- trigonal NaGa3SnP4 (P3m1), temperature: 300: HSE c-axis lattice thermal conductivity at 300 K from the Boltzmann transport equation with HSE06 1.34 W/(m K)
- tetragonal ZnAl2GeSb4 (I-42m): HSE06+D3 formation enthalpy -0.08 eV per atom
- rhombohedral PbZr4S7 (R-3m), (0001) surface plane: r²SCAN+rVV10 surface energy σ 0.17 J/m^2
- LiSi2As3 (Cmc21), (010) surface: r²SCAN+rVV10 surface energy σ 0.64 J/m^2
- ZnO2 (Pa-3): r²SCANh computed band gap 4.06 eV [expt.: ZnO2 (Pa-3): band gap 4.6 eV (nanostructure, optical absorption)]
- tetragonal Y2PtIn8 (P4/mmm): r²SCAN computed band gap 0.00 eV
- hexagonal MoBe4C3 (P63/mmc), element: Mo: r²SCAN, harmonic RMS displacement of Mo along one axis at 298 K (r2SCAN) 0.039 Å
- SrC6H (P-6m2): r²SCAN average volume per atom 10.7 Å³ per atom